FeNaP2O8 (P-1)
functional: r²SCAN+U
electron mass (along a): 9.6 m_e

Rb3Cu2NiCl9 (P-3m1)
functional: r²SCAN+U
resistivity times mean free path along worst axis: 87.4 ×10⁻¹⁶ Ω m²
spin polarisation of current: 100 %

BiPtTe (Pmn21)
functional: r²SCAN+rVV10
mean interband ε2 from 800 to 2500 nm: 21

CsCO3 (P21/c)
functional: DFT-r2SCAN
electrons per atom (filled shells, Cs 5p): 6.0
band centre from the valence band top (filled shells, Cs 5p): -5.92 eV
electrons per atom (filled shells, C 2p): 1.4
band centre from the valence band top (filled shells, C 2p): -5.31 eV
electrons per atom (filled shells, O 2p): 4.6
band centre from the valence band top (filled shells, O 2p): -2.77 eV

C10H11CdNO8 (P-1)
functional: r²SCAN+rVV10 shifted to the HSE06 gap
refractive index at 589 nm (at 23° from a): 1.59
refractive index at 589 nm (at 42° from c): 1.87
refractive index at 589 nm (at 47° from b): 1.89

CuPtZr2 (P21/m)
functional: DFT-r2SCAN
mean Bader charge (Zr): 1.61 e
mean Bader charge (Pt): -2.20 e
mean Bader charge (Cu): -1.02 e

ordered Ba1.5Sr0.5GeO4 (P-3m1)
functional: DFT-r2SCAN
electrons per atom (filled shells, O 2p): 5.2
band centre from the valence band top (filled shells, O 2p): -1.30 eV

Zn2Rh7Ca3 (R-3m)
functional: DFT-r2SCAN
mean Bader charge (Ca): 1.37 e
mean Bader charge (Rh): -0.65 e
mean Bader charge (Zn): 0.23 e

VTh3N6 (Cmc21)
functional: DFT-r2SCAN
nearest neighbours (V–N): 1.78 Å
nearest neighbours (Th–N): 2.33 Å

Tm2Cu(SO4)2(TeO3)2 (P-1)
functional: r²SCAN+U
field gradient Vzz (S): -1.67 ×10²¹ V/m²
field gradient's asymmetry (S): 0.80
quadrupole coupling size (S): 2.79 MHz
highest NQR line (S): 1.54 MHz

In3CoTm8 (P63mc)
functional: DFT-r2SCAN
field gradient Vzz (Co): 1.09 ×10²¹ V/m²
field gradient's asymmetry (Co): 0.00
quadrupole coupling size (Co): 11.1 MHz
highest NQR line (Co): 2.38 MHz
field gradient Vzz (In): 4.97 ×10²¹ V/m²
field gradient's asymmetry (In): 0.82

CrAg2NaCl6 (P21/c)
functional: r²SCAN+U
magnetisation: 0.16 T

C10H8F2O2 (P-1)
functional: r²SCAN+rVV10
elastic constant (C11): 25.3 GPa
elastic constant (C12): 7.3 GPa
elastic constant (C13): 11.6 GPa
elastic constant (C22): 20.1 GPa
elastic constant (C23): 13.9 GPa
elastic constant (C33): 26.9 GPa

GaZn2Mg4 (R-3m)
functional: DFT-r2SCAN
remark: elastically unstable
elastic constant (C11): 73.5 GPa
elastic constant (C12): 46.9 GPa
elastic constant (C13): 26.3 GPa
elastic constant (C33): 78.5 GPa
elastic constant (C44): 15.4 GPa
elastic constant (C14): -15.3 GPa

Al4Ta2La (I4/mmm)
functional: DFT-r2SCAN
electrons per atom (filled shells, Al 3p): 2.2
band centre from the Fermi level (filled shells, Al 3p): -2.81 eV

beta-NaFeO2-type magnesium silicon nitride
functional: DFT-HSE06
calculated band gap: 5.53 eV
observed: band gap = 5.6 eV (wurtzite-type superstructure, orthorhombic, powder, X-ray absorption and emission spectroscopy)